Compound & Space group & Case & experiment & Method & Remark & Result \\
\hline
AuPtSb2 & P-3m1, no. 164 & fixed PtAuBi2 cell & - & r²SCAN & - & electronic density of states near the Fermi level (within about 0.2 eV) 0.451 states/eV per atom; mean Fermi velocity ⟨vF⟩ 6.285 10⁵ m/s \\
MoTa2Ti & F-43m, no. 216 & - & - & EAM (force field) & - & θD from the mean sound velocity 313.7 K \\
NbIrSi & Imma & - & - & PBEsol+DMFT & - & largest lasting magnetic moment of any d shell in the paramagnetic regime 0.105 μB; maximum instantaneous local moment of a d shell 1.732 μB; quasiparticle mass enhancement 1.085 \\
Zn2HgCdSe4 & Pm, no. 6 & - & - & SevenNet-l3i5+D3(BJ) (machine-learned potential) & - & bulk modulus B 55 GPa \\
InPt4La2Si3 & P-4m2, no. 115 & under biaxial strain of -1% in the (001) plane & - & r²SCAN & - & a 4.291 Å; unit-cell edge length c 10.41 Å; mass density 10.89 g cm⁻³; average nearest-neighbor distance 2.632 Å; distance from indium to the closest atom in its first coordination shell 2.644 Å; longest center-to-vertex distance in the In coordination polyhedron 2.644 Å \\
AgKC2 & P42/mmc, no. 131 & - & - & LDA & - & E_form 0.52 eV atom⁻¹ \\
lithium hexafluorostannate & R3, no. 146 & fixed Li2PbF6 cell & - & r²SCAN & - & calculated band gap 6.30 eV \\
gallium(II) sulfide & R-3m, no. 166 & under biaxial strain of -2% in the (10-10) plane & unstrained GaS (P63/mmc): volume = 21.57 Å³/atom (diffraction) & HSE06+D3 & - & atomic volume 21.3 A^3/atom \\
TiInTlKCl6 & R3, no. 146 & - & - & HSE & - & a 7.836 Å; unit-cell edge length c 17.48 Å; mass density 3.316 g cm⁻³; average nearest-neighbor distance 2.669 Å; distance from potassium to the closest atom in its first coordination shell 3.202 Å; longest center-to-vertex distance in the K coordination polyhedron 3.279 Å \\
GdZnGa & P63/mmc & - & - & r²SCAN & - & net spin moment 2.46 Bohr magnetons per atom \\
Co2EuSb2 & I4/mmm, no. 139 & - & - & GGA-PBEsol & - & net spin moment 1.67 Bohr magnetons per atom \\
Ni8IrTa2 & C2/m, no. 12 & - & - & PET-OMat-S (machine-learned potential) & without LO-TO splitting & highest phonon wavenumber at q = 0 (without LO–TO splitting) 257 cm^-1 \\
yttrium orthovanadate & I41/amd, no. 141 & under biaxial strain of -2% in the (100) plane & unstrained YVO4 (zircon, I41/amd): band gap = 3.8 eV (single crystal, optical absorption and reflectance) & SCAN+rVV10 & - & calculated band gap 3.46 eV \\
AgNbSi2 & P4/nmm, no. 129 & - & - & HSE & - & atomic volume 15.5 A^3/atom \\
ordered Ta2.5Nb2.5Mn & Pmm2, no. 25 & ordered, space group Pmm2, 52% unlike pairs & - & LDA & - & electronic density of states near the Fermi level (within about 0.4 eV) 1.037 states/eV per atom \\
Tl3GaAlSb5 & Imm2 & +0.8% biaxial strain in the (010) plane & - & OFR2 & - & electronic density of states near the Fermi level (within about 0.2 eV) 0.063 states/eV per atom \\
VPbS3 & Cmc21, no. 36 & AFM, alternating (001) planes & - & LDA & doubtful: it includes the strain energy of another functional's geometry & total energy referenced to the ferromagnetically initialised calculation 8.67 meV per V atom \\
MAX-phase GaTi2N & - & +2.25% axial strain in the [0001] direction & - & TASK & - & calculated band gap 0.00 eV \\
ilmenite-type LiNbO3 & R-3 & +1.5% uniaxial strain along [1-100] & - & PET-OMat-S (machine-learned potential) & - & strain energy 0.977 meV atom⁻¹; σ (uniaxial, tension positive) 1.802 GPa \\
Cu3Pt6WMo2 & Cmmm, no. 65 & under biaxial strain of +2% in the (001) plane & - & EAM (force field) & - & strain energy 3.225 meV atom⁻¹; avg. in-plane stress (+ = tension) 1.519 GPa \\
TaNb3Pt4Si4 & Pm & - & - & LDA & - & calculated band gap 0.00 eV \\
Pt5PdGe3 & Amm2, no. 38 & - & - & GGA-PBEsol & - & electronic density of states near the Fermi level (within about 0.2 eV) 0.211 states/eV per atom \\
CdCu3O4 & R-3m, no. 166 & - & - & SevenNet-0 (machine-learned potential) & - & lowest optical-branch frequency at the BZ center (negative for an imaginary mode) -226.3 cm^-1 \\
VB2F8 & C2/m, no. 12 & - & - & OFR2 & - & maximum local spin moment 2.696 μB \\
GaB4N3P2 & R3m, no. 160 & - & - & mTASK & - & calculated min. direct gap 1.265 eV \\
Zn2SiO4-V & Imma & -3.6% biaxial strain in the (100) plane & - & r²SCAN & - & harmonic average of the effective mass of holes over crystal directions 1.206 m_0; strain energy 27.71 meV atom⁻¹; avg. in-plane stress (+ = tension) -12.72 GPa \\
Sn2W5V & P-4m2, no. 115 & - & - & r²SCAN & - & E_form 0.26 eV atom⁻¹ \\
alpha-tungsten(VI) oxide & P4/nmm, no. 129 & shear strain of +6.75% between the [100] and [001] directions & unstrained WO3 (P21/c): electron mass = 0.9 m_e (298 K, approximate value) & r²SCAN & doubtful & effective mass of electrons 0.27 m_0 \\
clinopyroxene manganese metagermanate & - & AFM, alternating (001) planes & MnGeO3 (C2/c): ordered moment = 4.29 μB (for Mn, 4 K, neutron powder diffraction) & HLE17 & - & maximum local spin moment 4.648 μB \\
NiAs-type VS & P63/mmc & at 2.5 GPa & - & PBEsol+DMFT & - & largest lasting magnetic moment of any d shell in the paramagnetic regime 0.443 μB; maximum instantaneous local moment of a d shell 1.950 μB; quasiparticle mass enhancement 1.491 \\
NbRe3Se6Te2 & P3m1 & - & - & r2SCAN+D3(BJ) & - & electronic density of states near the Fermi level (within about 0.4 eV) 0.744 states/eV per atom \\
Rh3Ti5 & P4/mmm, no. 123 & - & - & SCAN & doubtful: it includes the strain energy of another functional's geometry & E_form -0.76 eV atom⁻¹ \\